Calculations on O8SnSr6 (Fm-3m, No. 225) with r2SCAN yield an incompressibility of 92 GPa. With HSE06, we obtain for O7TaY3 (Cmcm, No. 63) a theoretical Eg^dir of 5.27 eV and a theoretical SOC-corrected band gap of 5.07 eV. Calculations on the (1 3 1) surface of Ge3Pd5 (C2/c, No. 15) with r2SCAN yield a work function φ of 4.81 eV. Calculations on Fe2HfMn4Nb3Si2 (Cm, No. 8) with r2SCAN yield an incompressibility of 174 GPa. With r2SCAN, we obtain for Co3Pt21Tm8 (I4/mmm, No. 139) a ΔEf of -1.04 eV atom⁻¹. With HSE06, we obtain for BiNaRb2 (P6_3/mmc, No. 194) (remark: without spin-orbit coupling) a theoretical energy gap of 0.37 eV. Calculations on Sr2TeBr2 (P-3m1) with HSE06 yield a theoretical energy gap of 3.75 eV. Calculations on N40Y17Zr20 (R-3m, No. 166) with PBEsol yield an incompressibility of 176 GPa. With r2SCAN, we obtain for Nb19O49Rb4 (Immm, No. 71) an energy relative to the most stable decomposition products of 9 meV/atom and a DOS(EF) of 0.08 per eV per atom. Experiment gives Rb2C2O4 (Pbam) a volume of 16.09 Å³/atom (diffraction). Calculations on rubidium oxalate (Pbam, No. 55) with r2SCAN yield a volume per atom of 16.1 Å³ per atom. With r2SCAN, we obtain for Zr2RuSb2 (F-43m) a total magnetic moment per atom of 0.00 Bohr magnetons per atom. Experimentally, GeS (Pnma) has a cohesive energy of 715 kJ/mol (heats of formation). Experimentally, GeS (amorphous) has a density of 3.31 g/cm³ (red-brown form, specific gravity). With r²SCAN+rVV10, we obtain for GeS (P213) a theoretical density of 3.88 g cm⁻³, an energy relative to the most stable decomposition products of 66 meV/atom and a cohesive energy Ec of 3.80 eV atom⁻¹. Calculations on the (1 1 1) surface of bixbyite-type praseodymium sesquioxide with r2SCAN yield a surface formation energy of 0.89 J/m2. With r2SCAN, we obtain for AlIr2Zr (P4/mmm, No. 123) a theoretical energy gap of 0.00 eV. With HSE06, as a correction to r²SCAN+rVV10, we obtain for the (0 0 1) surface of AsCs2PSi (C2/m, No. 12) (remark: about 0.6 eV less on a face of like energy) a HSE06 ionisation potential (IP) of 2.25 eV and a hybrid-functional (HSE06) electron affinity at the most stable facet of 0.37 eV. Calculations on LiAgF4 (C2/c) with r²SCAN+rVV10 yield a total magnetic moment per atom of 0.00 Bohr magnetons per atom.